Within r²SCAN, GaAl2N3 (P31m) (remark: without LO-TO splitting) is found to have a highest phonon wavenumber at q = 0 (without LO–TO splitting) of 729 cm^-1.
Within r²SCAN, HfV3P2 (I4mm) (+1.5% biaxial strain in the (110) plane) (remark: without LO-TO splitting) is found to have a highest phonon wavenumber at q = 0 (without LO–TO splitting) of 405 cm^-1.
orthorhombic Ti$_2$WAl$_3$ intermetallic (Cmmm) was studied in PET-OMAD-S (machine-learned potential) (remark: without LO-TO splitting), where its highest phonon wavenumber at q = 0 (without LO–TO splitting) equals 335 cm^-1.
Within GGA-PBEsol, Al3Ga2Sb2As3 (Cm) (remark: without LO-TO splitting) is found to have a highest phonon wavenumber at q = 0 (without LO–TO splitting) of 349 cm^-1.
Within GGA-PBEsol, D019 WCo3 (P63/mmc) (+3% biaxial strain in the (10-10) plane, other dimensions held) (remark: without LO-TO splitting) is found to have a highest phonon wavenumber at q = 0 (without LO–TO splitting) of 278 cm^-1.
CoAl3 (P63/mmc) was studied in EAM (force field) (remark: without LO-TO splitting), where its highest phonon wavenumber at q = 0 (without LO–TO splitting) equals 275 cm^-1.
Within rVV10, triclinic seleninyl difluoride (SeOF$_2$) (P1) (remark: without LO-TO splitting) is found to have a highest phonon wavenumber at q = 0 (without LO–TO splitting) of 931 cm^-1.
Within GGA-PBEsol, Li2MgZnBi2 (P-4m2) (on the lattice of Li2MgZnSb2) (remark: without LO-TO splitting) is found to have a highest phonon wavenumber at q = 0 (without LO–TO splitting) of 354 cm^-1.
monoclinic CH$_5$NO$_2$ (Pc) (at 4 GPa) was studied in PET-MAD-S 1.6+D3(BJ) (machine-learned potential) (remark: without LO-TO splitting), where its highest phonon wavenumber at q = 0 (without LO–TO splitting) equals 3311 cm^-1.
hexagonal Nb$_2$AuC (niobium gold carbide) (P6$_3$/mmc) was studied in r²SCAN (remark: without LO-TO splitting), where its highest phonon wavenumber at q = 0 (without LO–TO splitting) equals 632 cm^-1.
Within r²SCAN, tetragonal Ga$_3$BP$_4$ (P-4m2) (remark: without LO-TO splitting) is found to have a highest phonon wavenumber at q = 0 (without LO–TO splitting) of 645 cm^-1.
Within PET-OMAD-S (machine-learned potential), hexagonal molybdenum monophosphide (MoP) (P-6m2) (under +1.2% shear between [11-20] and [0001]) (remark: without LO-TO splitting) is found to have a highest phonon wavenumber at q = 0 (without LO–TO splitting) of 410 cm^-1. Experimentally, unstrained MoP (P-6m2) has a highest zone-centre phonon of 409 cm⁻¹ (single crystal, Raman at room temperature).
Within GGA-PBEsol, rhombohedral InB$_4$NAs$_4$ (R3m) (remark: without LO-TO splitting) is found to have a highest phonon wavenumber at q = 0 (without LO–TO splitting) of 951 cm^-1.
trigonal LaInAlGe$_2$ (lanthanum indium aluminum germanide) (P3m1) was studied in GGA-PBEsol (remark: without LO-TO splitting), where its highest phonon wavenumber at q = 0 (without LO–TO splitting) equals 237 cm^-1.
hexagonal zinc germanium dinitride (ZnGeN$_2$) (P6$_3$/mmc) was studied in LDA (remark: without LO-TO splitting), where its highest phonon wavenumber at q = 0 (without LO–TO splitting) equals 899 cm^-1. Experimentally, ZnGeN2 (Pna21) has a highest zone-centre phonon of 785.9 cm⁻¹ (single crystal, polarized micro-Raman).
pyrochlore Lu2V2O7 (Fd-3m) was studied in GGA-PBEsol (remark: without LO-TO splitting), where its highest phonon wavenumber at q = 0 (without LO–TO splitting) equals 651 cm^-1.
Within GGA-PBEsol, monoclinic Ta$_6$O (tantalum oxide) (C2/m) (+1.2% equibiaxial strain in (001)) (remark: without LO-TO splitting) is found to have a highest phonon wavenumber at q = 0 (without LO–TO splitting) of 649 cm^-1.
rhombohedral Al$_3$B$_2$As$_5$ (R3m) (-1.2% equibiaxial strain in (10-10)) was studied in r²SCAN (remark: without LO-TO splitting), where its highest phonon wavenumber at q = 0 (without LO–TO splitting) equals 679 cm^-1.
Within PET-OMAD-S (machine-learned potential), tetragonal BaPtAuGe$_2$ (barium platinum gold germanide) (I-4m2) (remark: without LO-TO splitting) is found to have a highest phonon wavenumber at q = 0 (without LO–TO splitting) of 187 cm^-1.
rhombohedral BiAlSe$_3$ (bismuth aluminum selenide) (R3m) was studied in r2SCAN+D3(BJ) (remark: without LO-TO splitting), where its highest phonon wavenumber at q = 0 (without LO–TO splitting) equals 323 cm^-1.
Within r²SCAN, orthorhombic Hf$_6$CdAg$_5$ intermetallic (Cmm2) (remark: without LO-TO splitting) is found to have a highest phonon wavenumber at q = 0 (without LO–TO splitting) of 168 cm^-1.
NaCdPTe4 (I-4) was studied in MACE-MPA-0 (machine-learned potential) (remark: without LO-TO splitting), where its highest phonon wavenumber at q = 0 (without LO–TO splitting) equals 355 cm^-1.
rhombohedral SnSb$_2$Te$_4$ (R-3m) (uniaxially strained by -1% along [1-100]) was studied in r2SCAN+rVV10 (remark: without LO-TO splitting), where its highest phonon wavenumber at q = 0 (without LO–TO splitting) equals 170 cm^-1. As measured, unstrained SnSb2Te4 (R-3m) has a highest zone-centre phonon of 160.9 cm⁻¹ (Raman scattering).
orthorhombic HgGePAs (I2$_1$2$_1$2$_1$) was studied in r²SCAN (remark: without LO-TO splitting), where its highest phonon wavenumber at q = 0 (without LO–TO splitting) equals 349 cm^-1.